We ran GGA-PBEsol on Al2PSb in R3m and found that its lattice parameter a is 4.106 angstrom, its c lattice constant is 20.24 angstrom, its ρ<sub>calc</sub> is 3.485 g/cm³, its average nearest-neighbour interatomic distance is 2.450 angstrom, its smallest first-neighbour distance of antimony is 2.591 angstrom and its largest Sb–ligand distance in the first coordination shell is 2.657 angstrom.
When SnGeO<sub>4</sub> in Pmn2<sub>1</sub> (+2% biaxial strain in the (010) plane, other dimensions held) is calculated with HSE06@PBE, the computed E<sub>g</sub> is 1.78 eV.
When KLaIrO<sub>4</sub> in I4mm is calculated with SevenNet-l3i5 (machine-learned potential) (remark: without LO-TO splitting), the highest phonon wavenumber at q = 0 (without LO–TO splitting) is 561 cm-1.
When Cu<sub>2</sub>InGaTe<sub>4</sub> in I-4 (-1.5% uniaxial strain along [001]) is calculated with GGA-PBEsol, the atomic volume is 28.0 Å³/atom.
We ran AM05 on Ba<sub>2</sub>FeNbO<sub>6</sub> in P4/mmm (-1% biaxial strain in the (110) plane) (remark: not the ground state) and found that its N(E) within ~0.2 eV of E<sub>F</sub> is 0.260 states/eV per atom, its spin polarisation of the electronic states near the Fermi level is -38.14 %, its highest spin magnetic moment among all atomic sites is 3.257 μ_B, its strain energy is 2.188 meV/atom and its mean in-plane stress σ<sub>∥</sub> (positive = tensile) is -2.654 GPa.
When LiAuPbN<sub>2</sub> in P-4m2 (on the lattice of LiAgPbN2) is calculated with GGA-PBEsol, the average nearest-neighbour interatomic distance is 2.270 angstrom and the ⟨d⟩ from the Au site to its 6 NNs is 2.390 angstrom.
We ran GGA-PBEsol on B33 ZrNi in Cmcm (-1.6% biaxial strain in the (001) plane) and found that its N(E) within ~0.2 eV of E<sub>F</sub> is 0.730 states/eV per atom, its average Fermi velocity is 2.927 10⁵ m/s, its strain energy is 4.613 meV/atom and its mean in-plane stress σ<sub>∥</sub> (positive = tensile) is -2.696 GPa.
We ran r²SCAN on Ag<sub>3</sub>PS<sub>4</sub> in Pmn2<sub>1</sub> (+3.6% biaxial strain in the (001) plane) (remark: doubtful) and found that its strain energy is 13.81 meV/atom.
We ran GGA-PBEsol on TaWGe2Si2 in C2/m (+3% biaxial strain in the (010) plane) and found that its computed E<sub>g</sub> is 0.00 eV.
When V<sub>3</sub>CrPt<sub>2</sub>Ni<sub>10</sub> in Pmm2 is calculated with GGA-PBE, the lattice parameter a is 4.149 angstrom, the lattice parameter b is 10.20 angstrom and the c lattice constant is 4.470 angstrom.
When CaMgTe<sub>2</sub> in P3m1 (+3.6% biaxial strain in the (0001) plane) is calculated with GGA-PBEsol, the lattice parameter a is 4.910 angstrom, the c lattice constant is 7.391 angstrom, the ρ<sub>calc</sub> is 3.440 g/cm³, the average nearest-neighbour interatomic distance is 2.860 angstrom, the smallest first-neighbour distance of magnesium is 2.779 angstrom and the largest Mg–ligand distance in the first coordination shell is 2.908 angstrom.
As measured, AlN (hexagonal, P63mc) has a formation enthalpy of -318 kJ/mol, or -1.648 eV/atom (298 K). We ran SCAN on rocksalt AlN and found that its enthalpy of formation is -1.55 eV per atom.
We ran GGA-PBEsol on PbZrO<sub>3</sub> in P4mm (+0.75% biaxial strain in the (001) plane) and found that its strain energy is 1.041 meV/atom and its mean in-plane stress σ<sub>∥</sub> (positive = tensile) is 1.661 GPa.
In the lab, unstrained LaGaO3 (Pnma) shows a volume of 11.74 Å³/atom (diffraction). When LaGaO<sub>3</sub> in Imma (+0.75% uniaxial strain along [001]) is calculated with PBE+D3, the atomic volume is 12.2 Å³/atom.
We ran r²SCAN on BaMgSe2O7 in Ama2 and found that its ρ<sub>calc</sub> is 4.973 g/cm³, its average nearest-neighbour interatomic distance is 1.850 angstrom, its lattice parameter a is 5.341 angstrom, its lattice parameter b is 14.91 angstrom, its c lattice constant is 7.238 angstrom and its mean first-shell distance at the Se site is 1.815 angstrom.
We ran GGA-PBEsol on Be<sub>2</sub>MgZn<sub>2</sub>O<sub>5</sub> in Cm (-1.5% biaxial strain in the (001) plane) and found that its largest Zn–ligand distance in the first coordination shell is 1.964 angstrom and its perpendicular strain ε<sub>⊥</sub> along the (001) normal is 2.017 %.